Calculated properties

LiOsO4 (space group Cmmm) was studied in r2SCAN meta-GGA, where its volume equals 10.8 Å³ per atom.
Zr3SiO8 (space group I-42m) was studied in r2SCAN meta-GGA, where its volume equals 10.8 Å³ per atom.
Within r2SCAN+rVV10, Pd2Ge (space group Pnma) is found to have a volume of 15.0 Å³ per atom.
Within r2SCAN meta-GGA, Mg2Cr8Ir4Pd9Ag (space group P4/mmm) is found to have a volume of 14.5 Å³ per atom.
Y3InO5S (space group R3m) was studied in HSE06 hybrid DFT, where its volume equals 15.3 Å³ per atom.
Within r2SCAN+rVV10, YGa6Sb3Se6 (space group P6_3mc) is found to have a volume of 28.0 Å³ per atom.
Cs5In(CN2)3 (space group P1) was studied in r2SCAN meta-GGA, where its volume equals 25.4 Å³ per atom.
Within r2SCAN+rVV10, Cs3Pd4PbSn (space group Cm) is found to have a volume of 39.6 Å³ per atom.
RbLiCeO3 (space group Cmcm) was studied in r2SCAN meta-GGA, where its volume equals 16.4 Å³ per atom.
HgGaS2Cl (space group Pmn21) was studied in r2SCAN+rVV10, where its volume equals 24.5 Å³ per atom.
Hf3Ta5C6N3 (space group P-31m) was studied in r2SCAN meta-GGA, where its volume equals 11.8 Å³ per atom.
Within HSE06 hybrid DFT, Mg8Ni5O16 (space group Pmmm) is found to have a volume of 9.7 Å³ per atom.
Lu2Nb3N (space group P4/nmm) was studied in r2SCAN meta-GGA, where its volume equals 18.1 Å³ per atom.
YSi (space group I41/amd) was studied in r2SCAN+rVV10, where its volume equals 21.6 Å³ per atom.
Within r2SCAN+rVV10, MgGe2Te2 (space group P-3m1) is found to have a volume of 27.9 Å³ per atom.
Within r2SCAN meta-GGA, MgSnO3 (space group R3c) is found to have a volume of 11.1 Å³ per atom.
Within r2SCAN meta-GGA, Zr6C2N (space group C2/m) is found to have a volume of 16.9 Å³ per atom.
Pd2Cu (space group Immm) was studied in r2SCAN meta-GGA, where its volume equals 13.9 Å³ per atom.
Ba2O (space group Ibam) was studied in r2SCAN meta-GGA, where its volume equals 49.7 Å³ per atom.
AgBi2Te4 (space group R-3m) was studied in r2SCAN+rVV10, where its volume equals 31.1 Å³ per atom.
Ba2In2O5 (space group Ama2) was studied in r2SCAN+U, where its volume equals 17.1 Å³ per atom. When Ba2In2O5 (Ima2) is measured, the volume is 16.97 Å³/atom (diffraction).
Within r2SCAN+rVV10, Ta11W5Bi (space group P4/nmm) is found to have a volume of 17.9 Å³ per atom.
CuTi32N16 (space group P-4m2) (spin-unpolarized) was studied in r2SCAN meta-GGA, where its volume equals 12.6 Å³ per atom.
Within HSEsol, Cu16Zn8InSn7Te7Se24Cl (space group Cm) is found to have a volume of 24.0 Å³ per atom.